Calculated properties

| Formula | Symmetry | experiment | Theory | Remark | ΔEf [eV per atom] |
|---|---|---|---|---|---|
| HfCu2MgTe4 | I-42m | - | DFT (r2SCAN) | - | -0.5 |
| GaGeAs | R-3m | - | DFT (r2SCAN) | - | -0.2 |
| ordered ZnSnP0.5As1.5 | C2 | - | r²SCAN+D3(BJ) | - | -0.3 |
| Ba2Rh | Fm-3m | - | optB88-vdW | - | -0.2 |
| Ni6GeSi2 | P-62m | - | DFT-PBEsol | - | -0.5 |
| Al2S3 | Cc | Al2S3 (P61): formation enthalpy -724 kJ/mol (single crystal, 298 K) | r²SCAN+D3(BJ) | doubtful: it includes the strain energy of another functional's geometry | -1.3 |
| B1 BeTe | - | - | DFT (r2SCAN) | - | 0.1 |
| RhAl | P4/mmm | RhAl (Pm-3m): formation enthalpy -212.7 kJ/mol (powder, direct synthesis calorimetry) | MS0 | - | -1.2 |
| Mg2La3Ag | P4/mmm | - | DFT-PBEsol | - | -0.1 |
| MoVO5 | P4/n | - | DFT-PBEsol | doubtful: it includes the strain energy of another functional's geometry | -2.1 |
| Al5Ni4Nb | P4/mmm | - | MACE-MPA-0 (machine-learned potential) | - | -0.6 |
| Cu2Ni3Co | P2/m | - | DFT-PBEsol | - | 0.0 |
| ordered MgGe2S1.5Se1.5 | Cm | - | hybrid DFT (HSE06) | - | -0.6 |
| RuZrLiSb | F-43m | - | DFT (r2SCAN) | - | -0.7 |
| Ca4As2HI | R-3m | - | DFT (r2SCAN) | - | -1.3 |
| ordered Cs0.5Rb0.5CaAs | P4mm | - | DFT (r2SCAN) | - | -1.1 |
| Sr4As | Pm-3m | - | DFT-PBEsol | - | -0.5 |
| AlIn3N3P | P3m1 | - | DFT (r2SCAN) | - | -0.3 |
| ScAuPb | F-43m | - | TM | - | -0.5 |
| TaCs2OBrCl4 | I4mm | - | DFT (LDA) | doubtful: it includes the strain energy of another functional's geometry | -2.1 |
| RhMo2Ta3 | P4/mmm | - | hybrid DFT (HSE06) | doubtful: it includes the strain energy of another functional's geometry | -0.4 |
| MgCd4S2Se3 | R3m | - | PBEsol+D3 | - | -0.7 |
| Al7Lu2Mg | P-4m2 | - | WC | doubtful: it includes the strain energy of another functional's geometry | -0.1 |
| MoIr2Al | P4/mmm | - | hybrid DFT (HSE06) | doubtful: it includes the strain energy of another functional's geometry | -0.8 |
| AlAgS2 | P3m1 | - | hybrid DFT (HSE06) | doubtful: it includes the strain energy of another functional's geometry | -0.8 |
| IrAsSe | P2_13 | - | rev-vdW-DF2 | - | -0.5 |
| ordered Mg0.5Hg0.5C2N2S2 | I-4 | - | OFR2 | doubtful: it relaxed to a cell whose proportions differ from the given one's by over 8% | -0.1 |
| WRu3O8 | Immm | - | DFT-PBEsol | - | -1.4 |
| TaHf3S6Se2 | C2/m | - | r²SCAN+D3(BJ) | - | -1.6 |
| WNb2Ta3 | Cmmm | - | DFT (LDA) | doubtful: it includes the strain energy of another functional's geometry | 0.0 |
| ordered Ba1.5Ca0.5BeN2 | Amm2 | - | PET-OMAD-S (machine-learned potential) | - | -0.8 |
| GaZn2AuBa | I4mm | - | DFT-PBEsol | - | -0.4 |